First-principles data

PBE gives ordered GaP0.875Sb0.125 (space group Cm) (+4.5% strain along [010], no Poisson relaxation) an energy relative to the unstrained cell of 17.00 meV/atom and a uniaxial stress, positive in tension of 5.415 GPa. PBEsol predicts that InGaAlSb3 (space group Imm2) has a formation energy of -0.09 eV per atom. PBE gives ordered In0.5Ga0.5Sb (space group P3m1) (ε_[1-100] = -2%, uniaxial) a lattice constant a of 4.472 Å, a lattice constant c of 7.501 Å, a density of 5.400 g/cm³, a mean distance to the nearest neighbour of 2.732 Å, a shortest distance from In to its first shell of neighbours of 2.806 Å and a longest distance from In to its first shell of neighbours of 2.871 Å. SevenNet-l3i5 (machine-learned potential) gives CuGaO2 (space group R3m) (remark: without LO-TO splitting) a highest zone-center phonon frequency of 564 cm⁻¹. In the lab, CuGaO2 (rhombohedral delafossite, R-3m) shows a highest zone-centre phonon of 729 cm⁻¹ (Raman spectroscopy). PBE gives WRu (space group P4/mmm) a density of states within about 0.2 eV of the Fermi level of 0.987 states/eV per atom and a mean Fermi velocity of 5.976 10⁵ m/s. r2SCAN predicts that Zn2SiO4-II has a volume of 11.3 Å³ per atom. As measured, Zn2SiO4 (R-3) has a volume of 12.52 Å³/atom (diffraction). MACE-MPA-0 (machine-learned potential) gives La2MnNiO6 (space group Fm-3m) a volume of 11.9 Å³ per atom. r2SCAN gives GeSi11 (space group Cm) ((001) plane strained biaxially by -2.4%) a calculated band gap of 0.28 eV. r2SCAN gives In2O3 (space group C2/m) ((100) plane strained biaxially by +2%) a mean electron effective mass of 0.18 electron masses. Measurements on unstrained In2O3 (cubic, Ia-3) find an electron mass of 0.3 m_e. PET-MAD-S 1.6 (machine-learned potential) predicts that ordered Ta0.5Nb0.5Sb (space group Imm2) has a lowest optical phonon at the zone centre (negative if imaginary) of 100.8 cm⁻¹. PBEsol gives Y3Au3Sb4 (space group I-43d) (+1.2% biaxial strain in the (001) plane) a volume of 23.8 Å³ per atom. Experimentally, unstrained Y3Au3Sb4 (I-43d) has a volume of 23.66 Å³/atom (diffraction). LDA predicts that Pt3PdGe2Si2 (space group Pm) has a volume of 15.3 Å³ per atom. LDA predicts that Mg3Cd2ZnSe6 (space group P1) (P1-ordered, unlike-pair fraction 60%) (remark: doubtful: it includes the strain energy of another functional's geometry) has an energy relative to the Cm order with 40% unlike pairs of -3.983 meV/atom. PBEsol predicts that RuNiSi2 (space group P21) (-0.8% uniaxial strain along [001]) has a lattice constant a of 4.569 Å, a lattice constant b of 4.616 Å, a lattice constant c of 4.523 Å, a density of 7.516 g/cm³, a mean distance to the nearest neighbour of 2.362 Å and a shortest distance from Si to its first shell of neighbours of 2.342 Å. MACE-MPA-0+D3(BJ) (machine-learned potential) gives Sr2ZrPbO6 (space group Amm2) a lowest optical phonon at the zone centre (negative if imaginary) of -27.19 cm⁻¹. PBEsol gives YPdAl (space group P-62m) (constrained to the YCuAl lattice) a mean distance to the nearest neighbour of 2.711 Å and a mean distance from the Pd site to its first shell of neighbours of 2.764 Å. PBEsol predicts that In2ScAlN4 (space group R3m) (+0.5% biaxial strain in the (0001) plane) has a volume of 11.3 Å³ per atom. WC gives ordered RuCo2In0.5Al0.5 (space group R-3m) (constrained to the Fe2Co4InAl lattice) a net magnetic moment of 1.03 μB per atom. PBEsol predicts that stishovite (SiO2) (space group P42/mnm) has a lattice constant a of 4.194 Å, a lattice constant c of 2.683 Å, a density of 4.227 g/cm³ and a mean distance to the nearest neighbour of 1.768 Å. Experiment gives it a = 4.173, c = 2.672 Å (stishovite, quenched from high pressure, X-ray diffraction) and a density of 4.29 g/cm³ (stishovite, quenched, zero pressure). HSE06@PBE predicts that CaO (9 GPa) has a calculated band gap of 5.61 eV. When CaO (Fm-3m) at ambient pressure is measured, the band gap is 6.9 eV (direct, optical). PBEsol gives wüstite (FeO) (rock-salt (B1) input geometry) (remark: doubtful: it includes the strain energy of another functional's geometry) a formation energy of -0.84 eV per atom. As measured, FeO (Fm-3m) has a formation enthalpy of -272 kJ/mol, or -1.41 eV/atom. PBEsol predicts that SrCaFeBiO6 (space group F-43m) (constrained to the SrCaFeNbO6 lattice) has a net magnetic moment of 0.24 μB per atom. PBEsol gives gamma-Ag5Zn8 (ε_[111] = -3%, uniaxial) a volume of 15.0 Å³ per atom. When unstrained Ag5Zn8 (I-43m) is measured, the volume is 15.62 Å³/atom (diffraction). revTPSS predicts that TaNi3GeSi3 (space group Pm) (+0.75% biaxial strain in the (001) plane) has a calculated band gap of 0.00 eV.